DFT results

tetragonal WTa3 (P4/mmm) / PW91 (remark: doubtful) / mean Fermi velocity 5.876 10⁵ m/s
orthorhombic BaPbHfZrO6 (Pmmm), uniaxially strained by -2% along [010] / PBEsol / calculated band gap 3.38 eV
Ta2O5 (Pmm2), +2% biaxial strain in the (001) plane / PBE / calculated smallest direct gap 2.591 eV; vs lab value: unstrained Ta2O5 (Amm2): band gap = 4.0 eV (powder, diffuse reflectance)
rhombohedral CuAsTe2 (R-3m) / r2SCAN / density of states within about 0.2 eV of the Fermi level 0.336 states/eV per atom
TaVS2Se2, two-dimensional (2D) nanosheet, fixed TaNbS2Se2 cell / HSE06 / calculated band gap 0.00 eV
Sn4Si4C5Ge3 (Pm), -2.25% biaxial strain in the (100) plane / r2SCAN / density of states within about 0.4 eV of the Fermi level 0.130 states/eV per atom / mean in-plane stress, positive in tension -5.860 GPa
Ir4CoAl3 (P3m1) / PET-OMat-S (machine-learned potential) (remark: without LO-TO splitting) / top optical phonon 381 cm-1
monoclinic Pt2PdNiSi4 (Pm), -1% equibiaxial strain in (001) / PBEsol / calculated band gap 0.00 eV
tetragonal MgLaLuO4 (I4mm) / LDA / volume 12.0 Å³/atom
L12 AuAg3 / PW91 / energy of formation -0.05 eV/atom
ZrTe2, two-dimensional (2D) nanosheet / PBE / lattice constant a 3.958 Å / mean distance to the nearest neighbour 2.911 Å / height between the outermost atoms 3.607 Å / shortest distance from Te to its first shell of neighbours 2.911 Å / longest distance from Te to its first shell of neighbours 2.911 Å
antiperovskite Ca3SnO (Pm-3m), -1.5% biaxial strain in the (001) plane / PBE / lowest optical phonon at the zone centre (negative if imaginary) 105.2 cm⁻¹
rhombohedral Li2MnTa3O8 (R3m), uniaxially strained by +3% along [0001] / SevenNet-l3i5 (machine-learned potential) / volume 12.1 Å³/atom
LiCl (P63mc), +0.8% uniaxial strain along [0001] / RPBE / volume 22.7 Å³/atom; vs lab value: unstrained LiCl (Fm-3m): volume = 17.00 Å³/atom (diffraction)
Zn4SSe2Te (P3m1) / PBEsol (remark: without LO-TO splitting) / top optical phonon 315 cm-1
hexagonal WSnS2Se2 (P-6m2), fixed WVS2Se2 cell / PBE+D3(BJ) / mean distance to the nearest neighbour 2.511 Å / mean distance from the Sn site to its 6 nearest neighbours 2.501 Å
Si4GeC3 (P-43m), +0.5% uniaxial strain along [111] / LAK (remark: doubtful) / density of states within about 0.2 eV of the Fermi level 0.083 states/eV per atom
monoclinic BaMgF2Br2 (Cm), fixed BaMgF2Cl2 cell / GLLB-SC / calculated smallest direct gap 7.039 eV
Ga2AlBN4 (P3m1), at 8 GPa / HSE06@PBE / calculated band gap 4.68 eV
hexagonal ordered WSe0.5Te1.5 (P-6m2), ordered P3m1 structure with 0% unlike-atom pairs / rev-vdW-DF2 / energy of formation -0.15 eV/atom
monoclinic Pb3Zn2S3Se2 (Cm) / PET-OMat-S (machine-learned potential) / bulk modulus 31 GPa
rhombohedral Bi5Sb3 (R3m), uniaxially strained by -0.8% along [11-20] / PET-OMAD-S (machine-learned potential) / volume 32.7 Å³/atom
trigonal SnGeSi2O8 (P3), +2.4% equibiaxial strain in (0001) / rigid-ion Morse (force field) / energy relative to the unstrained cell 7.749 meV/atom / mean in-plane stress, positive in tension 2.521 GPa
orthorhombic Sr2CdWO6 (Imm2) / r²SCAN+D3(BJ)-ATM (remark: doubtful: it includes the strain energy of another functional's geometry) / energy relative to the I4/m structure 53.82 meV/atom
rhombohedral CoGe (R-3m) / rev-vdW-DF2 / net moment 0.10 μB/atom
rhombohedral ordered InTe0.5Se0.5 (R3m) / r²SCAN+rVV10 / hole mass (harmonic mean over directions) 0.104 m_e
orthorhombic ordered Sn0.5Ge0.5O2 (Pmmm) / PBE0@PBE / calculated band gap 2.83 eV
rhombohedral TiCrC2 (R-3m), +0.8% equibiaxial strain in (0001) / PBEsol / lattice constant a 2.954 Å / lattice constant c 14.36 Å / density 5.691 g/cm³ / mean distance to the nearest neighbour 2.065 Å / shortest distance from Ti to its first shell of neighbours 2.121 Å / longest distance from Ti to its first shell of neighbours 2.121 Å
rhombohedral ordered Ba0.5Sr0.5O (R-3m), -4.5% equibiaxial strain in (0001) / PBE / lattice constant a 3.650 Å / lattice constant c 19.37 Å / density 5.730 g/cm³ / mean distance to the nearest neighbour 2.622 Å / shortest distance from Ba to its first shell of neighbours 2.722 Å / longest distance from Ba to its first shell of neighbours 2.722 Å
monoclinic ordered Sc0.8In0.2N (C2/m) / LDA (remark: without LO-TO splitting) / top optical phonon 611 cm-1
monoclinic AgCd2FeTe4 (Cm) / SevenNet-l3i5 (machine-learned potential) / energy of formation -0.19 eV/atom
Ti (Fm-3m) / WC / density of states within about 0.2 eV of the Fermi level 1.644 states/eV per atom / mean Fermi velocity 3.581 10⁵ m/s